Calculated properties

| formula | symmetry | theory | enthalpy of formation [eV per atom] | measured |
|---|---|---|---|---|
| palladium ditelluride (PdTe₂) | #164 | r²SCAN+rVV10 | -0.35 | formation enthalpy = -75.75 kJ/mol (298.15 K, solution calorimetry) |
| Ag₂HgSiTe₄ | #82 | r²SCAN+rVV10 | -0.10 | - |
| Nb₂₀Ge₁₄C | #157 | r2SCAN | -0.51 | - |
| Hg₂₄Zn₇ReSe₃₂ | #121 | r²SCAN+rVV10 | -0.32 | - |
| IrSbS | #29 | r²SCAN+rVV10 | -0.60 | - |
| Sc₇Mo₁₂TcO₄₈ | #1 | r2SCAN | -2.57 | - |
| TmCoSi₃ | #65 | r2SCAN | -0.62 | - |
| Au₅Pb | #216 | r²SCAN+rVV10 | 0.08 | - |
| Li₂Sn₂Se₃ | #12 | r2SCAN | -0.82 | - |
| double perovskite La₂NiRuO₆ | - | r2SCAN | -2.51 | - |
| InGe₂Sb | #122 | r²SCAN+rVV10 | 0.08 | - |
| (H₃O)₄HfWF₁₂ | #12 | r²SCAN+rVV10 | -2.01 | - |
| La5Si3O13 | P63/m | r2SCAN | -3.50 | - |
| B33 ZrNi | Cmcm | r²SCAN+rVV10 | -0.45 | formation enthalpy = -97.1 kJ/mol (powder, calorimetry) |
| HfTiZnN | #186 | r2SCAN | -1.06 | - |
| Hf15Ti16MnAl16 | P-3m1 | r2SCAN | -0.33 | - |
| layered LiRhO2 | R-3m | r²SCAN+rVV10 | -1.46 | - |
| Hf₆Zr₃O | #36 | r2SCAN | -0.60 | - |
| La₃Cu₃Bi₄ | #220 | r²SCAN+rVV10 | -0.78 | - |
| Sr₃Hf₂O₇ | #68 | r²SCAN+rVV10 | -3.59 | - |
| Ca₂Ni₄Ge₃P | #99 | r2SCAN | -0.65 | - |
| PdGeSb | #14 | r²SCAN+rVV10 | -0.29 | - |
| SrRu₄Sb₁₂ | #204 | r2SCAN | -0.36 | - |
| Pt₇CdGe₂ | #139 | r2SCAN | -0.37 | - |
| YScSb | #129 | r2SCAN | -1.01 | - |
| Y8BiSc18N27 | P-3m1 | r²SCANh | -1.96 | - |
| Li2BaMg(PO4)2 | P-3 | HSE06 | -2.74 | - |
| SrCd2As2 | P-3m1 | r2SCAN | -0.79 | - |
| (NH4)8Zr(TeBr6)3Br6 | Pm-3m | HSE06+D3 | -0.64 | - |
| Sn₃WO₆ | #15 | r²SCAN+U | -1.75 | - |
| SC16 gallium arsenide | #205 | r²SCAN+rVV10 | -0.29 | GaAs (F-43m): formation enthalpy = -71 kJ/mol (298 K) |
| Mg₁₅HgZn₈Se₁₆S₈ | #1 | r²SCANh | -1.29 | - |